When TaGeAs (I4mm) is calculated with DFT (PBEsol), the calculated bandgap is 0.00 eV.
When cubic ReO₃ (3 GPa) is calculated with DFT (PBEsol) (remark: without LO-TO splitting), the highest optical phonon frequency at Γ is 738 cm^-1.
We ran r2SCAN meta-GGA on rhombohedral GaAlBaB₂O₇ (R3) ([112̄0] axis strained uniaxially by +2.4%) and found that its E_strained − E_unstrained is 3.130 meV atom⁻¹ and its σ_uniaxial (tensile > 0) is 2.941 GPa.
When monoclinic ordered SrPdAuSi₁.₅Ge₀.₅ (C2) is calculated with DFT-LDA, the N(E) within ~0.4 eV of E_F is 0.441 states/eV per atom and the excess enthalpy over a mechanical mixture of I4̄m2 SrPdAuSi₂ and I4̄m2 SrPdAuGe₂ is -1.921 meV atom⁻¹.
When TaAlSeCl4 (C2) is calculated with r2SCAN meta-GGA, the calculated bandgap is 0.88 eV.
We ran optB88-vdW on orthorhombic W₃NbTa₂ (Cmmm) (remark: doubtful: it includes the strain energy of another functional's geometry) and found that its heat of formation is -0.06 eV atom⁻¹.
When monoclinic ordered InP₀.₈Sb₀.₂ (Cm) (ε = +3% along [100], all other strain components zero) is calculated with HSE06 hybrid DFT, the calculated bandgap is 0.47 eV.
We ran HSE06 hybrid DFT on Cu2GaBTe3Se (P1) and found that its mean nearest-neighbour distance of Te is 2.290 Å.
When ScCuOS (P4/nmm) is calculated with PET-OMat-S (machine-learned potential) (remark: without LO-TO splitting), the highest optical phonon frequency at Γ is 560 cm^-1.
When RuGe2Al6 (P-62m) is calculated with optB86b-vdW, the atomic volume is 16.8 Å^3/atom.
When monoclinic ordered Cs₀.₅K₀.₅InO (Cm) is calculated with r2SCAN meta-GGA, the calculated lowest direct bandgap is 1.651 eV.
When TiTa2C2 (Immm) is calculated with HSE06 hybrid DFT, the N(E) within ~0.2 eV of E_F is 0.313 states/eV per atom, the polycrystalline shear modulus in the Voigt-Reuss-Hill approximation is 127.8 GPa, the Young's modulus (Voigt–Reuss–Hill average) is 324.4 GPa, the Poisson's ratio ν_H in the Hill approximation is 0.269, the longitudinal sound velocity v_l (polycrystalline) is 5.950 km s⁻¹ and the speed of sound (shear waves, polycrystal) is 3.346 km s⁻¹.
We ran SevenNet-0 (machine-learned potential) on tetragonal Pt₆TiMg (P4/mmm) and found that its polycrystalline shear modulus in the Voigt-Reuss-Hill approximation is 48.54 GPa, its Young's modulus (Voigt–Reuss–Hill average) is 133.9 GPa, its second-order elastic constant C11 is 240.6 GPa, its second-order elastic constant C12 is 158.9 GPa, its second-order elastic constant C13 is 157.9 GPa and its second-order elastic constant C33 is 232.1 GPa.
When orthorhombic AlGaCuAu (Cmme) is calculated with HSE12s+SOC, the calculated bandgap is 0.00 eV.
When hexagonal BaO (P6₃/mmc) (B4-type starting model) is calculated with r2SCAN meta-GGA, the lowest zone-center optical phonon frequency (negative if imaginary) is 78.16 cm^-1, the lattice thermal conductivity at 300 K, averaged over x, y and z is 6.702 W m⁻¹ K⁻¹, the lattice thermal conductivity perpendicular to the c axis at 300 K is 5.738 W m⁻¹ K⁻¹, the c-axis component of the lattice thermal conductivity tensor at 300 K is 8.630 W m⁻¹ K⁻¹ and the average lattice thermal conductivity of the isotopically pure crystal at 300 K is 6.719 W m⁻¹ K⁻¹. When BaO (Fm-3m) is measured, the thermal conductivity is 3 W/(m K) (300 K, experimental value quoted from Landolt-Börnstein), the thermal conductivity is 2.3 W/(m K) (300 K) and the thermal conductivity is 3 W/(m K) (ceramic, 298 K).
We ran HSE06 hybrid DFT on hexagonal NaBrF₂ (P6₃/mmc) (16 GPa) and found that its calculated bandgap is 2.18 eV.
We ran B3PW91 on trigonal ZnCd₅S₄Se₂ (P3m1) and found that its calculated lowest direct bandgap is 1.992 eV.
When orthorhombic InGaPBi (P222₁) is calculated with HSE06 hybrid DFT (remark: doubtful: it includes the strain energy of another functional's geometry), the heat of formation is -0.11 eV atom⁻¹.
We ran GW (G₀W₀@HSE06) on orthorhombic B₃NP₂ (Imm2) ([001] axis strained uniaxially by +1.2%) and found that its calculated bandgap is 1.91 eV.
When tetragonal ordered Hg₀.₂Zn₀.₈Te (I4̄m2) is calculated with r²SCAN-L, the atomic volume is 30.1 Å^3/atom.
When monoclinic AsTe₂ (C2/m) is calculated with rVV10, the lowest zone-center optical phonon frequency (negative if imaginary) is -59.24 cm^-1.
We ran N12 on orthorhombic AlIn₃AsBi₃ (Pmm2) and found that its atomic volume is 34.0 Å^3/atom.
When bismuthinite (Bi₂S₃) (under +2.4% shear between [010] and [100]) is calculated with HSE06+D3, the average distance from each atom to its closest neighbor is 2.626 Å, the smallest first-neighbour distance of sulfur is 2.585 Å and the largest S–ligand distance in the first coordination shell is 3.033 Å.
We ran MACE-MPA-0 (machine-learned potential) on orthorhombic ordered Ti₁.₅Hf₀.₅CN (Cmmm) (remark: without LO-TO splitting) and found that its highest optical phonon frequency at Γ is 737 cm^-1.
We ran r²SCAN+SOC on hexagonal HgLaMg₂P₃ (P6₃/mmc) (remark: doubtful: the gap is so narrow that the bands may be crossed or inverted) and found that its calculated lowest direct bandgap is 0.026 eV.
We ran DFT (PBEsol) on Au2Nb3 (I4/mmm) (at 3 GPa) and found that its N(E) within ~0.2 eV of E_F is 0.966 states/eV per atom.
When trigonal Al₅GaSbAs₅ (P3m1) (biaxially strained by -4.5% in the (0001) plane) is calculated with WC, the atomic volume is 22.3 Å^3/atom.
When antiperovskite Sr3SnO (Pm-3m) is calculated with revPBE0, the calculated bandgap is 0.87 eV.
We ran HSE06 hybrid DFT on Hg2STe (P-4m2) (+2% biaxial strain in the (001) plane) and found that its E_strained − E_unstrained is 3.228 meV atom⁻¹ and its average of the two in-plane principal stresses (tension taken as positive) is 0.893 GPa.
We ran GAM on Sn3InO (Pm-3m) (-2% biaxial strain in the (001) plane) (remark: doubtful) and found that its E_strained − E_unstrained is 7.312 meV atom⁻¹.
When tetragonal ordered Zr₀.₅Hf₀.₅Ir₃ (P4/mmm) is calculated with HSE06 hybrid DFT (remark: doubtful: it includes the strain energy of another functional's geometry), the heat of formation is -0.91 eV atom⁻¹.
When InB4As2P3 (R3m) is calculated with r2SCAN meta-GGA, the N(E) within ~0.2 eV of E_F is 0.170 states/eV per atom.